* A-type Y2O3 (P-3m1): r²SCAN modulus of rigidity (G) 52 GPa, modulus of elasticity in tension 140 GPa; vs observed: Y2O3 (Ia-3): shear modulus 67 GPa, Young's modulus 175 GPa (298 K)
* WLi2O4 (I-42d, tetragonal): r²SCAN stabilisation energy of the self-trapped hole relative to the delocalised hole 0.57 eV, depth of the in-gap state of the self-trapped hole 2.19 eV
* Al4CuNi3 (Im-3m, cubic): GGA-PBE magnetization M 0.00 Bohr magnetons per atom
* perovskite-type Rh3LaB(110) slab: r2SCAN+rVV10 surface energy 2.21 J m-2
* GaAs subjected to +0.3% strain with Ge impurities at a density of 1×10¹³ cm⁻³: VASP (PBEsol) impurity ionization energy 24.5 meV, root-mean-square radius 4.04 nm, temperature at which carriers freeze out 32.9 K
* Mg2GeSe4 (I-4): r2SCAN+rVV10 enthalpy of formation -0.92 eV/atom
* ZrNa2F6 (Pmn2_1, orthorhombic): GGA-PBEsol magnetization M 0.00 Bohr magnetons per atom
* rhombohedral PbCsF3: r²SCAN enthalpy of formation -2.71 eV/atom
* PdHf2(001) slab (I4/mmm, tetragonal): r²SCAN surface energy 1.77 J m-2
* +2%-strained H2N–Si–Si(CH2)–Br dimer configuration: GGA-PBE combined strain and steric hindrance energy 1.02 eV per dimer, ionisation energy 4.58 eV
* NbScO4 (C2/m, monoclinic): r²SCAN cell volume per atom 13.7 Å^3/atom
* BAs, doped with 10^19.05 cm⁻³ Be, grown at 900 °C with anion share 1: VASP (PBEsol) log10 p (cm^-3) 19.05, acceptor level E_A 0.0454 eV, log₁₀ of the solubility C_sol in cm⁻³ 19.87, chemical-potential supersaturation -0.366 eV
* LaB4N5 (Pmn2_1, orthorhombic): r2SCAN+rVV10 enthalpy of formation -1.42 eV/atom
* beta-Pd2As(11-21) slab: RPBE H adsorption energy (RPBE) -0.16 eV, S adsorption energy (RPBE) -0.30 eV, ΔE_H* − ΔE_S* (RPBE) 0.14 eV
* RaKAs(110) slab (F-43m, cubic): r2SCAN+rVV10 ionization potential 2.81 eV
* PdLaSbO6 (P312, trigonal): r2SCAN+rVV10 mass density 6.25 g/cm3, energy relative to competing phases -30 meV/atom, cohesive energy 5.13 eV/atom
* Cs2MgC2O6(0001) slab (R-3m, rhombohedral): r2SCAN+rVV10 ionisation energy I at the semilocal level 2.95 eV, electron affinity χ from a semilocal functional -1.74 eV
* epsilon-TiH2 (I4/mmm, tetragonal): r2SCAN+rVV10 cell volume per atom 7.0 Å^3/atom; vs observed: volume 7.25 Å³/atom (diffraction)
* WS2 containing 10^20.7 Nb atoms/cm³, grown at 1100 °C and anion richness 0.88 (0 = anion-poor, 1 = anion-rich): HSE06 defect energies with mass action log10 p (cm^-3) 20.70, chemical-potential supersaturation -0.00297 eV
* SnRbCl3 (R3c, rhombohedral): r2SCAN+rVV10 enthalpy of formation -1.67 eV/atom
* CdTe containing 10^16.7 Li atoms/cm³, grown at 1000 °C and anion richness 0.6 (0 = anion-poor, 1 = anion-rich): our DFT code (r2SCAN) log10 p (cm^-3) 18.45, acceptor level E_A 0.0498 eV, log₁₀ of the solubility C_sol in cm⁻³ 21.39, chemical-potential supersaturation -1.27 eV
* Pt3CuB (P3m1): r²SCAN mass density 16.70 g/cm3, energy relative to competing phases 96 meV/atom, cohesive energy 5.57 eV/atom, total density of states (TDOS) at E_F 0.50 per eV per atom
* AlZr2Sb3 (P-4m2, tetragonal): r2SCAN+rVV10 mass density 7.08 g/cm3, energy relative to competing phases -18 meV/atom, cohesive energy 4.69 eV/atom, total density of states (TDOS) at E_F 0.33 per eV per atom
* AuLaSb(10-12) slab (P6_3/mmc, hexagonal): r2SCAN+rVV10 surface energy 1.05 J m-2
* 2-CH3-substituted Zn-based ZIF with H at ring positions 4 and 5: our DFT code (PBE-D3) bulk modulus B 8.52 GPa, ε_s 2.08, maximum diameter of a sphere that can be included 11.4 angstrom
* HgCl2(210) slab (Pnma, orthorhombic): HSE06, with the vacuum from r2SCAN+rVV10 HSE06 depth of the valence band maximum below the vacuum level 8.57 eV, HSE06 electron affinity of the most stable surface 4.31 eV
* Cu2Sc(112) slab (I4/mmm, tetragonal): r²SCAN workfunction 3.04 eV
* FeOCl-type ZrNCl: r2SCAN+rVV10 cell volume per atom 19.6 Å^3/atom; vs observed: ZrNCl (R-3m): volume 17.29 Å³/atom (diffraction)
* GaInPSb on −0.65%-strained InAs (cation first): GGA-PBEsol absolute barrier strain 1.01 %
* Bi2Ni3Sb2 (P-3m1, trigonal): r²SCAN mass density 9.67 g/cm3, cohesive energy 3.51 eV/atom, total density of states (TDOS) at E_F 0.475 per eV per atom
* Si: the Si(001) surface with 3 Cl added and 2 Si removed, structure 6e4785: our DFT code (PBEsol) net change in energy since the start -0.19 eV
* Hg7P4Cl6 (Pa-3, cubic): r2SCAN+rVV10 enthalpy of formation -0.56 eV/atom